First-principles data

compound, space group, case, experiment, functional, remark, result
strontium nickel silicide SrNiSi, #129, -, -, GGA-PBEsol, -, elastic constant C33 28.34 GPa; elastic constant C44 21.10 GPa; Poisson's ratio (Hill average) 0.195; longitudinal speed of sound in a polycrystal 3.789 km/s; transverse speed of sound in a polycrystal 2.333 km/s; elastic Debye temperature 271.8 K
Be2PN3, #36, pressurized to 2.5 GPa, -, HSE, -, computed smallest direct gap 6.471 eV
intermetallic BaCuZn2, #166, -, -, GGA-PBEsol, -, lowest optical phonon at the zone centre (negative if imaginary) 55.59 cm⁻¹
Mg5S4Te, R3m, -, -, MACE-MPA-0+D3(BJ) (machine-learned potential), -, energy of formation -1.3 eV/atom
yttrium rhodium antimonide Y2Rh2Sb, #71, -, -, GGA-PBEsol, -, phonon-limited resistivity at 300 K 32 μΩ cm
CaZrCo2, P4/mmm, -, -, PBEsol+SOC, -, net moment 0.1 μB/atom
intermetallic TiNbRu3Ga, #38, -3% strain applied along the [001] axis, -, r²SCAN, -, volume 14 Å³/atom
A15 Cr3Pt, -, pressurized to 4.5 GPa, Cr3Pt (Pm-3n) at ambient pressure: volume 13.03 Å³/atom (diffraction), MS-B86bl, -, volume 12 Å³/atom
Nb2Co, I4/mcm, +3% biaxial strain in the (110) plane, -, HSE, -, computed band gap 0.0 eV
intermetallic HfZr2Ru3, #123, -, -, MACE-MPA-0 (machine-learned potential), -, energy of formation -0.7 eV/atom
TiWVC3, P3m1, "+1% biaxial strain in the (10-10) plane, other dimensions held", -, r²SCAN, without LO-TO splitting, top optical phonon 666 cm-1
intermetallic BaMgAlSn2, #119, -, -, GGA-PBEsol, without LO-TO splitting, top optical phonon 238 cm-1
Sr2NaLaIr, P4/mmm, -, -, HISS, without LO-TO splitting, top optical phonon 139 cm-1
cobalt silicide CoSi2, #64, -, CoSi2 (Fm-3m): formation enthalpy -24.6 kcal/mol (298 K), HSE, -, energy of formation -0.3 eV/atom
Zr4Au, I4/mmm, -, -, SG4, -, volume 21 Å³/atom
2H delafossite CuAlO2, -, -, "CuAlO2 (rhombohedral delafossite, R-3m): highest zone-centre phonon 767.2 cm⁻¹ (Raman spectroscopy)", r²SCAN, without LO-TO splitting, top optical phonon 862 cm-1
BaSrCu2, P4/mmm, on the lattice of BaSrZn2, -, rMS-RPBEl, -, density of states within about 0.2 eV of the Fermi level 0.919 states/eV per atom; mean Fermi velocity 4.149 10⁵ m/s
intermetallic Ni3In2Au, #191, -, -, GGA-PBEsol, -, phonon-limited resistivity at 300 K 17 μΩ cm
lanthanum silver gallium sulfide LaAg2GaS4, #82, -, -, HSE, -, computed band gap 2.6 eV
Ca2N2F, #15, -2% (001) biaxial strain, -, PET-OMat-S (machine-learned potential), without LO-TO splitting, top optical phonon 1228 cm-1
Cd2Sn3O8, C2/m, -, -, r2SCAN0, -, computed smallest direct gap 4.183 eV
intermetallic MoCu4, #166, same cell size and shape as MoPd4, -, r²SCAN, without LO-TO splitting, top optical phonon 155 cm-1
Cu2HgGeSTe2Se, #8, -, -, r²SCAN, -, density of states within about 0.2 eV of the Fermi level 0.065 states/eV per atom
Hg2Zn4S3Se3, P3m1, "+2% uniaxial strain along [0001], other dimensions held", -, r²SCAN, -, "energy relative to the unstrained cell 3.420 meV/atom; uniaxial stress, positive in tension 2.333 GPa"